Crystal, Space group, System, Functional, Remark, Result, observed
monoclinic Cr3MoAs4, P2/m, -, MACE-MPA-0 (machine-learned potential), doubtful: it relaxed to a cell whose proportions differ from the given one's by over 8%, Voigt–Reuss–Hill shear modulus 57.89 GPa; isotropic Young's modulus in the Voigt–Reuss–Hill (VRH) scheme 144.6 GPa, -
hexagonal PdSe (palladium monoselenide), P63/mmc, -, SevenNet-l3i5 (machine-learned potential), -, ΔE (vs. P42/m phase) 74.24 meV atom⁻¹, -
rhombohedral MgZnGaAl3O8, R3m, -, PBE+D3(BJ), -, calculated band-gap energy 3.99 eV, -
α-Ti, P63/mmc, -, optB88-vdW, -, "near-Fermi-level density of states (DOS, window half-width ≈ 0.2 eV) 1.097 states/eV per atom; average band velocity magnitude at EF 2.538 10⁵ m/s; Voigt–Reuss–Hill shear modulus 42.86 GPa; isotropic Young's modulus in the Voigt–Reuss–Hill (VRH) scheme 114.5 GPa; C11 174.2 GPa; C12 88.93 GPa", "shear modulus 43 GPa (approximate), Young's modulus 110 GPa (approximate), C11 162.4 GPa (single crystal, 300 K), C12 92 GPa (hcp, single crystal, 298 K)"
Zr2Ag, I4/mmm, at 1.5 GPa, rev-vdW-DF2, -, "near-Fermi-level density of states (DOS, window half-width ≈ 0.2 eV) 0.687 states/eV per atom; average band velocity magnitude at EF 4.144 10⁵ m/s", -
hexagonal WMoSe2Te2, P-6m2, +1.5% biaxial strain in the (0001) plane, PBE+D3(BJ), -, mean atomic volume 22.4 Å³ per atom, -
monoclinic Rb4ZnHgCl8, Pm, -, vdW-DF-cx, -, calculated smallest direct gap 3.118 eV, -
MgGeZn2O4, Cm, -, MACE-MPA-0 (machine-learned potential), -, formation energy from the elements -1.71 eV atom⁻¹, -
PdTaNbTe6, -, sheet, rVV10, -, calculated band-gap energy 0.00 eV, -
hexagonal BN (boron nitride), P-6m2, -, vdW-DF-C09, -, incompressibility 159 GPa, "BN (c-BN, F-43m): bulk modulus 377 GPa"
Sn2PtS2Se4, -, freestanding sheet, HSE06@PBE, -, E_vac − E_CBM 4.45 eV, -
orthorhombic WMoO6, Pmma, Pmma order with 33% unlike pairs, PBE, doubtful: it includes the strain energy of another functional's geometry, ΔE relative to the Pmma ordered structure (67% unlike pairs) -0.631 meV atom⁻¹, -
monoclinic SnSi2O6, C2, +3.6% shear strain between [001] and [010], PET-OMAD-S (machine-learned potential), -, total energy per atom referenced to zero strain 1.421 meV atom⁻¹; τ 0.853 GPa, -
orthorhombic AuBiV2O6, Pmm2, -, PBEsol, -, "near-Fermi-level density of states (DOS, window half-width ≈ 0.2 eV) 0.394 states/eV per atom; spin polarization near the Fermi level 45.55 %; maximum local spin moment 0.658 Bohr magnetons", -
orthorhombic Pb2ZrTiO6 (lead zirconate titanate 50/50), Pmm2, -1% biaxial strain in the (001) plane, PBEsol, doubtful, effective mass of electrons 1.04 m_e, -
hexagonal MgBi, P-6m2, -, LDA, without LO-TO splitting, highest-frequency Γ mode without LO–TO splitting 208 1/cm, -